{"formula": "monoclinic NaFeHfTe4", "sg": "Cm, monoclinic", "xc": "LDA", "net magnetization [μ_B/atom]": 0.18}
{"formula": "orthorhombic C3H5N3O8", "sg": "Cmc2_1, orthorhombic", "case": "(001) plane strained biaxially by -0.5%", "xc": "revPBE0", "computed band gap Eg [eV]": 6.42}
{"formula": "rhombohedral WS2", "xc": "r²SCAN+rVV10", "modulus of rigidity (Hill average) [GPa]": 42.05, "Young's modulus (Voigt–Reuss–Hill average) [GPa]": 102.5, "ΔE relative to 2H [meV/atom]": 1.06, "Poisson's ratio (Voigt–Reuss–Hill average)": 0.219, "experiment": "WS2 (P63/mmc): Young's modulus 302.4 GPa (monolayer)"}
{"formula": "B2 PdAl", "sg": "Pm-3m, cubic", "case": "uniaxial strain ε = +1% along [111]", "xc": "EAM (force field)", "strain energy [meV/atom]": 0.538, "σ (uniaxial, tension positive) [GPa]": 1.077}
{"formula": "tetragonal Y2Pd3ZnSi4", "sg": "P-4m2, tetragonal", "xc": "GGA-PBEsol", "remark": "without LO-TO splitting", "highest-frequency Γ mode without LO–TO splitting [1/cm]": 382}
{"formula": "rhombohedral PNi2GaO6", "sg": "R3, rhombohedral", "xc": "evGW0@r²SCAN", "computed band gap Eg [eV]": 3.99}
{"formula": "trirutile Ta2VO6", "case": "+3% biaxial (001) strain at constant perpendicular cell length", "xc": "GGA-PBEsol", "remark": "not the ground state", "net magnetization [μ_B/atom]": 0.33}
{"formula": "hexagonal SrMn2Al9", "sg": "P6/mmm, hexagonal", "xc": "WC", "net magnetization [μ_B/atom]": 0.23}
{"formula": "rhombohedral Co3Cu2AgSb6", "sg": "R-3, rhombohedral", "xc": "HSE", "density of states N(E) averaged over approximately EF ± 0.4 eV [states/eV per atom]": 0.407}
{"formula": "orthorhombic La4AsTe3", "sg": "Cmmm, orthorhombic", "xc": "PET-MAD-S 1.6 (machine-learned potential)", "average volume per atom [A^3/atom]": 32.9}
{"formula": "CaIrO3-type MgSiO3", "case": "pressure: 3 GPa", "xc": "PET-OMat-S (machine-learned potential)", "average volume per atom [A^3/atom]": 8.3, "experiment": "MgSiO3 (Pbca) at ambient pressure: volume 10.40 Å³/atom (diffraction)"}
{"formula": "LaFeIrGa2", "sg": "I-4m2", "case": "on the lattice of LaFeIrSi2", "xc": "PBEsol+DMFT", "largest persistent d-electron local moment in the paramagnet [μ_B]": 1.457, "largest instantaneous d-shell magnetic moment [μ_B]": 2.173, "effective mass enhancement": 2.370}
{"formula": "orthorhombic ZnFe2O4", "sg": "Imma, orthorhombic", "xc": "GGA-PBEsol", "bulk modulus [GPa]": 177, "experiment": "ZnFe2O4 (normal spinel, Fd-3m): bulk modulus 166 GPa (powder)"}
{"formula": "orthorhombic C5H5Br2N", "sg": "Pca2_1, orthorhombic", "xc": "HSE06+D3(BJ)", "computed minimum direct band gap [eV]": 3.612}
{"formula": "monoclinic HfTiMo2Si8", "sg": "P2, monoclinic", "xc": "r²SCAN", "average volume per atom [A^3/atom]": 14.2}
{"formula": "InB3NP3", "sg": "Pm", "xc": "r²SCAN", "minimum distance from N to its nearest neighbors [Å]": 1.498, "d_max from N to its first coordination shell [Å]": 1.513}
{"formula": "orthorhombic Y4SnPTe2", "sg": "Imma, orthorhombic", "case": "ordering with C2/m symmetry, 46% of pairs unlike", "xc": "HSEsol", "remark": "doubtful: it includes the strain energy of another functional's geometry", "total energy minus that of the P2/m configuration in which 46% of pairs are unlike [meV/atom]": 0.382}
{"formula": "orthorhombic SeO2", "sg": "Pmc2_1, orthorhombic", "case": "+1.5% biaxial (100) strain at constant perpendicular cell length", "xc": "HSE06+D3", "average nearest-neighbor distance ⟨dNN⟩ [Å]": 1.675, "d_max from O to its first coordination shell [Å]": 1.792}
{"formula": "hexagonal MgSnSSe", "sg": "P6_3mc, hexagonal", "xc": "r²SCAN+rVV10", "formation energy per atom [eV atom⁻¹]": -0.89}
{"formula": "Cu3Ge", "sg": "I4/mmm", "xc": "HSE", "remark": "doubtful: it includes the strain energy of another functional's geometry", "formation energy per atom [eV atom⁻¹]": 0.00}
{"formula": "rhombohedral CaPd4O8", "sg": "R-3m, rhombohedral", "case": "+3% biaxial (0001) strain at constant perpendicular cell length", "xc": "r²SCAN", "average nearest-neighbor distance ⟨dNN⟩ [Å]": 2.091, "minimum distance from O to its nearest neighbors [Å]": 2.041, "d_max from O to its first coordination shell [Å]": 2.210}
{"formula": "trigonal CsMnVF6", "sg": "P312, trigonal", "xc": "MACE-MPA-0 (machine-learned potential)", "lowest Γ-point phonon frequency excluding acoustic modes (imaginary reported as negative) [1/cm]": 38.66}
{"formula": "orthorhombic Sr2Mn4PbSi3", "sg": "Amm2, orthorhombic", "xc": "PET-OMat-S (machine-learned potential)", "average volume per atom [A^3/atom]": 19.5}
{"formula": "CrCu5P", "sg": "P4/mmm", "xc": "GGA-PBEsol", "remark": "not the ground state", "density of states N(E) averaged over approximately EF ± 0.2 eV [states/eV per atom]": 0.551, "spin polarisation near the Fermi level [%]": 29.35, "maximum local spin moment [μ_B]": 3.408, "mL (most magnetic element) [μ_B]": -0.018}